{"compound": "CuAlS2", "space_group": "P3m1", "measured": "CuAlS2 (chalcopyrite, I-42d): band gap 3.5 eV", "method": "HSE06", "calculated VBM–CBM gap [eV]": 0.86}
{"compound": "rhombohedral BeZn₃S₄", "space_group": "#160", "method": "ωB97X", "remark": "doubtful: differences from other cells or methods may come from unequal k-meshes, smearings or other settings", "calculated lowest direct bandgap [eV]": 9.074}
{"compound": "MgAg2GeSe4", "space_group": "I-42m", "system": "on the lattice of MgAg2SnSe4", "method": "MACE-MPA-0 (machine-learned potential)", "remark": "without LO-TO splitting", "highest Γ-point phonon frequency [cm⁻¹]": 238}
{"compound": "BiCu2Sn4", "space_group": "R-3m", "method": "PBEsol", "arithmetic mean of the Voigt and Reuss shear moduli [GPa]": 16.51, "aggregate Young's modulus Y (VRH) [GPa]": 45.81, "C11 [GPa]": 85.66, "C12 [GPa]": 52.29, "C13 [GPa]": 61.68, "C33 [GPa]": 90.74}
{"compound": "La2Ir2Ag", "space_group": "Immm", "method": "PET-OMat-S (machine-learned potential)", "lowest ω_opt(Γ) (< 0 if imaginary) [cm⁻¹]": 54.89}
{"compound": "tetragonal AlB₂N₃", "space_group": "#119", "method": "QSGW", "calculated lowest direct bandgap [eV]": 5.893}
{"compound": "2H-WTe₂", "measured": "WTe2 (1T'): band gap 0.06 eV (monolayer, film, epitaxial, approximate, spin-orbit gap, STS and ARPES)", "method": "LDA", "calculated VBM–CBM gap [eV]": 0.85}
{"compound": "cubic La₃CSb", "space_group": "#221", "method": "PET-MAD-S 1.6 (machine-learned potential)", "speed of sound (longitudinal, polycrystalline) [km/s]": 4.132, "S-wave velocity of the polycrystalline material [km/s]": 2.381, "Debye temperature from elastic constants [K]": 260.5}
{"compound": "AuCu5Al2", "space_group": "I4/mmm", "method": "PBEsol", "ρ(300 K) [μΩ-cm]": 5.5}
{"compound": "orthorhombic ordered BeCdS₀.₅Te₁.₅", "space_group": "#25", "system": "at the lattice parameters of Be₂Hg₂STe₃", "method": "PET-MAD-S 1.6 (machine-learned potential)", "remark": "without LO-TO splitting", "highest Γ-point phonon frequency [cm⁻¹]": 480}
{"compound": "tetragonal LaCo₂BGe", "space_group": "#107", "method": "MACE-MPA-0 (machine-learned potential)", "remark": "without LO-TO splitting", "highest Γ-point phonon frequency [cm⁻¹]": 467}
{"compound": "SrAgP", "space_group": "P63/mmc", "method": "revTPSS", "calculated lowest direct bandgap [eV]": 0.222}
{"compound": "orthorhombic Rb₂PdF₃Cl", "space_group": "#38", "method": "SevenNet-l3i5 (machine-learned potential)", "remark": "without LO-TO splitting", "highest Γ-point phonon frequency [cm⁻¹]": 463}
{"compound": "InVO4", "space_group": "Cmcm", "system": "+1.6% uniaxial strain along [100], other dimensions held", "method": "PET-OMat-S+D3(BJ) (machine-learned potential)", "E_strained − E_unstrained [meV atom⁻¹]": 2.110, "applied uniaxial stress (σ > 0 for tension) [GPa]": 3.068}
{"compound": "rhombohedral Pt₂Au₃", "space_group": "#166", "system": "+2% equibiaxial strain in (0001), other strain components zero", "method": "MACE-MPA-0 (machine-learned potential)", "lowest ω_opt(Γ) (< 0 if imaginary) [cm⁻¹]": 28.93}
{"compound": "hexagonal CsZnSb", "space_group": "#194", "measured": "a = 4.559 Å (single crystal, 100 K, single-crystal X-ray diffraction)", "method": "r²SCAN", "density ρ [g/cm^3]": 4.847, "avg. NN distance r_NN [Å]": 3.098, "cell length a [Å]": 4.565, "lattice parameter c [Å]": 12.15, "average distance from the Cs site to its 12 nearest neighbors [Å]": 4.022}